| Crystal | Space group | Method | Calculated min. direct gap (incl. SOC) [eV] | observed |
|---|---|---|---|---|
| K2Li14Pb3O14 | Immm | DFT (r2SCAN) | 2.73 | - |
| La$_3$NpO$_8$ | No. 63 | DFT (r2SCAN) | 0.96 | - |
| LiHfNiGa | No. 216 | DFT (r2SCAN) | 1.43 | - |
| Li$_2$PtPoO$_6$ | No. 34 | DFT (r2SCAN) | 0.86 | - |
| Ba$_2$Sr$_3$Sb$_4$ | No. 14 | r²SCAN+rVV10 | 0.58 | - |
| uranyl iodate | No. 14 | DFT (r2SCAN) | 2.28 | - |
| Na$_2$Sn$_2$Ge$_2$O$_7$ | No. 147 | DFT (r2SCAN) | 3.21 | - |
| PdPt3S8 | R-3m | r²SCAN+rVV10 | 0.65 | - |
| NaAu(IO$_3$)$_4$ | No. 14 | DFT (r2SCAN) | 2.52 | NaAu(IO3)4 (P1): band gap = 2.6 eV |
| Na$_2$Y$_2$HfSe$_6$ | No. 12 | r²SCAN+rVV10 | 2.27 | - |
| Rb$_6$PbBr$_8$ | No. 148 | r²SCAN+rVV10 | 3.64 | - |
| C7H5Cl2O2Re | P21/m | r²SCAN+rVV10 | 2.25 | - |
| V$_2$Co$_2$GaSb | No. 122 | DFT (r2SCAN) | 0.72 | - |
| Ag₂TiI₆O₁₈ | No. 148 | DFT (r2SCAN) | 2.53 | - |
| CsTlSnSe$_3$ | No. 12 | r²SCAN+rVV10 | 1.94 | - |
| Ca4SnS5 | I4/mmm | DFT (r2SCAN) | 0.52 | - |
| Mg$_3$SnTe$_4$ | No. 121 | r²SCAN+rVV10 | 1.70 | - |
| CsBiSiO4 | P21/m | DFT (r2SCAN) | 3.68 | - |
| Sn$_4$O(PO$_4$)$_2$ | No. 14 | DFT (r2SCAN) | 3.37 | - |
| Li$_2$Hf(OH)$_6$ | No. 148 | r²SCAN+rVV10 | 6.06 | - |
| Ba$_2$Ca$_2$BiPO | No. 107 | r²SCAN+rVV10 | 0.16 | - |
| K$_2$SrI$_2$Br$_2$ | No. 12 | r²SCAN+rVV10 | 4.12 | - |
| C7H14F3O3STe2 | P-1 | r²SCAN+rVV10 | 1.09 | - |
| K$_2$NaIrH$_6$ | No. 225 | DFT (r2SCAN) | 2.62 | - |
| CsAu2F7 | C2/c | DFT (r2SCAN) | 2.30 | - |
| Sr2LuTaO6 | P21/c | DFT (r2SCAN) | 3.99 | - |
| RaHf(BO3)2 | R-3c | DFT (r2SCAN) | 5.00 | - |
| Y5O4(TeO3)2Br3 | C2/m | DFT (r2SCAN) | 3.82 | - |
| Ga$_4$SnTe$_7$ | No. 7 | r²SCAN+rVV10 | 1.22 | - |
| BaAg$_2$SnSe$_4$ | No. 40 | r²SCAN+rVV10 | 1.20 | - |
| Na$_2$AsTe$_2$ | No. 19 | r²SCAN+rVV10 | 1.29 | - |
| Pb$_4$Sn$_2$Sb$_2$O$_{13}$ | No. 44 | DFT (r2SCAN) | 2.11 | - |